DFT results

Al₂PAs (F4̄3m) by PBEsol => mean atomic volume 21.7 Å³ per atom
ScGaAl₂O₆ (P3̄m1) by MACE-MPA-0 (machine-learned potential) => min. optical phonon freq. at Γ (imag. as negative) 110.7 cm⁻¹
MgHgSe₂ (R3m), (0001) biaxial strain, ε = +0.8% by PBE => out-of-plane strain ε⊥ for the (0001) orientation -0.662 %
Ti4Nb2CN5 (P-3m1) by MACE-MPA-0 (machine-learned potential) => stiffness matrix element C44 153.7 GPa, ν (Hill average) 0.237, polycrystalline longitudinal sound velocity 9.120 km s⁻¹, aggregate shear-wave velocity VS 5.354 km s⁻¹, θD^el 819.2 K
CoPt2NiAl4 (Amm2) by PET-OMat-S (machine-learned potential) => bulk modulus 165 GPa
YNiC₂ (Amm2) by RPBE (remark: doubtful: it includes the strain energy of another functional's geometry) => ΔEf -0.41 eV per atom
PbGe₂SiO₈ (Cmm2) by PBE => electron effective mass 0.20 mₑ
ZrSn₂S₆, two-dimensional crystal by HSE03 => conduction band minimum below the vacuum level 5.59 eV
Ba₃NAs (Pm3̄m), +0.5% uniaxial strain parallel to [111] by r2SCAN+D3(BJ) => mean atomic volume 31.9 Å³ per atom
Ba3PbNb2O9 (P63/mmc) by PBEsol => a-axis lattice constant 5.966 Å, lattice parameter c 16.10 Å, ρ_calc 6.352 g/cm³, ⟨dNN⟩ 2.153 Å, min. O–1NN distance 1.877 Å, longest center-to-vertex distance in the O coordination polyhedron 2.149 Å
SrCaCu₂O₄ (P4/mmm), (001) biaxial strain, ε = +0.5% by PBEsol => a-axis lattice constant 3.873 Å, lattice parameter c 6.546 Å, ρ_calc 5.390 g/cm³, ⟨dNN⟩ 2.087 Å, min. Ca–1NN distance 2.479 Å, longest center-to-vertex distance in the Ca coordination polyhedron 2.479 Å
tetragonal barium acetylide by PBE => mean atomic volume 23.5 Å³ per atom
β-silicon carbide, +1.2% uniaxial strain parallel to [110] by GLLB-SC => theoretical band gap 2.35 eV [expt.: unstrained SiC (3C, F-43m): band gap = 2.2 eV (bulk)]
rock-salt PbTe (Fm-3m) by LDA => mean atomic volume 32.6 Å³ per atom [expt.: volume = 33.61 Å³/atom (298 K, diffraction)]
Fe₃C (iron carbide) (Cmcm), pressurized to 6 GPa by PBEsol => density of states within about 0.2 eV of the Fermi energy 0.884 states/eV per atom, spin polarization P close to the Fermi level -9.76 %, largest atomic spin magnetic moment 1.841 μB
Cs4CdNi3F12 (R-3m), +1.2% biaxial strain in the (0001) plane by PET-OMat-S+D3(BJ) (machine-learned potential) => strain energy 1.269 meV atom⁻¹, average of the two in-plane principal stresses (tension taken as positive) 0.979 GPa
Sc₃AlSi (Pm3̄m) by LDA => polycrystalline longitudinal sound velocity 6.801 km s⁻¹, aggregate shear-wave velocity VS 3.976 km s⁻¹, θD^el 460.1 K
LiBiSeTe (Pmn2₁) by PBEsol => electron effective mass 0.29 mₑ
cubic PbHfO3 (Pm-3m), started as Pm-3m by r2SCAN (remark: doubtful: it includes the strain energy of another functional's geometry) => ΔEf -2.71 eV per atom
HgZnTe₂ (P6₃mc) by PET-OMat-S (machine-learned potential) => shear modulus (VRH average) 15.83 GPa, E_VRH 41.63 GPa, stiffness matrix element C11 57.94 GPa, stiffness matrix element C12 29.36 GPa, stiffness matrix element C13 23.29 GPa, stiffness matrix element C33 70.15 GPa
Hf2TiNb4N7 (Imm2) by PBEsol => mean atomic volume 10.6 Å³ per atom
YPt₂Ga₂ (I4/mmm), (110) biaxial strain, ε = -3% by PBE => a-axis lattice constant 4.229 Å, lattice parameter c 10.44 Å, ρ_calc 11.05 g/cm³, ⟨dNN⟩ 2.623 Å, min. Y–1NN distance 3.103 Å, longest center-to-vertex distance in the Y coordination polyhedron 3.368 Å
MgSnZn₂O₄ (C2/m) by PBE => a-axis lattice constant 10.28 Å, lattice parameter b 3.087 Å, lattice parameter c 6.227 Å, ρ_calc 5.711 g/cm³, ⟨dNN⟩ 2.145 Å, interaxial angle β in the conventional cell 96.29 deg
Hf₃TiSe₈, two-dimensional crystal, uniaxially strained in-plane by +0.5%, normal to a shortest lattice vector by PBE => conduction band minimum below the vacuum level 5.23 eV